{"compound": "cubic UAl2", "space_group": "Fd-3m", "method": "DFT-r2SCAN", "volume [Å³/atom]": 19.7}
{"compound": "YbPt2", "space_group": "P6/mmm", "method": "DFT-r2SCAN", "volume [Å³/atom]": 20.7, "observed": "YbPt2 (Fd-3m): volume = 16.75 Å³/atom (diffraction)"}
{"compound": "orthorhombic Li2Y3CuSn3", "space_group": "Amm2", "method": "DFT-r2SCAN", "volume [Å³/atom]": 22.9}
{"compound": "arsenopyrite-type RhP2", "method": "r2SCAN+rVV10", "volume [Å³/atom]": 15.0}
{"compound": "monoclinic Y6Rh3Si5", "space_group": "Cm", "method": "DFT-r2SCAN", "volume [Å³/atom]": 20.4}
{"compound": "monoclinic CrSn2", "space_group": "C2/c", "method": "DFT-PBE", "volume [Å³/atom]": 20.6, "observed": "CrSn2 (Fddd): volume = 19.68 Å³/atom (diffraction)"}
{"compound": "α-V3S", "method": "DFT-r2SCAN", "volume [Å³/atom]": 12.5, "observed": "volume = 12.86 Å³/atom (diffraction)"}
{"compound": "Bi2RhTe3Cl3", "space_group": "P31m", "method": "r2SCAN+rVV10", "volume [Å³/atom]": 30.6}
{"compound": "Chevrel-phase SrMo6S8", "method": "DFT-r2SCAN", "volume [Å³/atom]": 19.4, "observed": "volume = 18.84 Å³/atom (diffraction)"}
{"compound": "monoclinic Fe3Cr3O8", "space_group": "C2/m", "method": "r2SCAN+U", "volume [Å³/atom]": 10.7}
{"compound": "TiNiSb", "space_group": "F-43m", "method": "DFT-r2SCAN", "volume [Å³/atom]": 17.2, "observed": "volume = 16.87 Å³/atom (diffraction)"}
{"compound": "cubic Cs2NaSbF6", "space_group": "Fm-3m", "method": "r2SCAN+rVV10", "volume [Å³/atom]": 18.2}